Calculated properties

Calculations on Cu1 In1 V1 (space group P4/nmm, tetragonal) with optB86b-vdW (remark: doubtful: it includes the strain energy of another functional's geometry) yield a heat of formation of 0.05 eV per atom.

Calculations on Ag1 Bi1 (space group Pmma, orthorhombic) with BLYP yield a heat of formation of 0.15 eV per atom.

With PET-MAD-S 1.6 (machine-learned potential), we obtain for ordered MoSi0.5Ge1.5 (space group Amm2, orthorhombic) a heat of formation of -0.16 eV per atom.

With PET-OMAD-S (machine-learned potential), we obtain for Cu4 Ge2 S3 Se3 (space group Pmm2, orthorhombic) (periodic 2/2 multilayer) a heat of formation of -0.29 eV per atom.

Calculations on Ba1 Mg2 Si2 Sr1 (space group P4mm, tetragonal) with PET-OMAD-S (machine-learned potential) yield a heat of formation of -0.41 eV per atom.

With DFT (PBEsol), we obtain for Ca2 O6 Pb1 Zr1 (space group C2/m, monoclinic) a heat of formation of -2.58 eV per atom.

With vdW-DF2, we obtain for Co1 Cr2 Fe4 Ru1 (space group P-4m2, tetragonal) (periodic 1/1 multilayer) (remark: doubtful: it includes the strain energy of another functional's geometry) a heat of formation of 0.17 eV per atom.

With optB88-vdW, we obtain for Ge1 Pt2 Y1 (space group P63/mmc, hexagonal) (remark: doubtful: it includes the strain energy of another functional's geometry) a heat of formation of -0.98 eV per atom.

Calculations on Ag1 Cu1 Mg4 Ru2 (space group P4/mmm, tetragonal) (periodic 2/2 multilayer) with rev-vdW-DF2 (remark: doubtful: it includes the strain energy of another functional's geometry) yield a heat of formation of -0.03 eV per atom.

With TM, we obtain for Cu1 Ni3 (space group C2/m, monoclinic) (remark: doubtful: it includes the strain energy of another functional's geometry) a heat of formation of 0.03 eV per atom.

Calculations on PdGa (space group Pm-3m) with DFT-LDA yield a heat of formation of -0.60 eV per atom. Experimentally, PdGa (P213) has a formation enthalpy of -143 kJ/mol (give or take 0.024, by high-temperature direct synthesis calorimetry).

Calculations on Ge1 Mo1 Si1 Ta1 Ti2 (space group Pm, monoclinic) (periodic 2/2 multilayer) with r2SCAN meta-GGA yield a heat of formation of -0.41 eV per atom.

With PET-OMat-S (machine-learned potential), we obtain for Co2 Ir1 Mo4 Rh1 (space group P4/mmm, tetragonal) (periodic 1/1 multilayer) a heat of formation of -0.09 eV per atom.

With r2SCAN+D3(BJ), we obtain for H2 In2 S1 Se1 (space group P1, triclinic) (periodic 1/1 multilayer) a heat of formation of -0.45 eV per atom.

With r2SCAN meta-GGA, we obtain for Sr3Ca3SeTeS4 (space group P1) (1 + 1 superlattice) a heat of formation of -2.32 eV per atom.

Calculations on TaVIr2 (space group P4/mmm) (2 + 2 superlattice) with r2SCAN meta-GGA yield a heat of formation of -0.60 eV per atom.